Calculated properties

Within PET-OMat-S (machine-learned potential), a neutral Hf-on-V antisite in V2HfSi in Fm-3m (32-atom cell, from the pure elements) is found to have a formation enthalpy of 0.71 eV.
An isolated sheet of Ge1 P3 Si2 was studied in DFT-PBEsol, where its EA equals 4.11 eV.
Within DFT-PBEsol, Bi1 Ca1 Cd1 F1 in P4/nmm is found to have a DOS near E_F (about ±0.4 eV) of 0.063 states/eV per atom.
The (100) surface of FeB-type zirconium monogermanide (3.5 Å slab) was studied in DFT-PBE, where its WF equals 3.19 eV.
The (100) surface of monoclinic zirconia in P21/c (10.1 Å slab) was studied in PBE0@PBE, where its computed E_g (direct) equals 6.131 eV. Measurements on bulk ZrO2 (monoclinic, P21/c) find a smallest direct gap of 5.3 eV (electron energy loss spectroscopy).
An isolated sheet of ordered Zr0.75Ti0.25Se2 in Pmm2 (number of layers: 2) was studied in r²SCAN+D3(BJ) (remark: doubtful), where its EA equals 5.62 eV.
The (110) surface of aluminum arsenide (AlAs) (16.2 Å slab) was studied in r²SCAN+rVV10, where its computed E_g equals 1.32 eV. As measured, bulk AlAs (F-43m) has a band gap of 2.16 eV (approximate).
The (010) surface of Co1 Fe5 Ni2 in Cmm2 (3.8 Å slab) was studied in DFT-PBEsol, where its surface energy equals 2.64 J/m².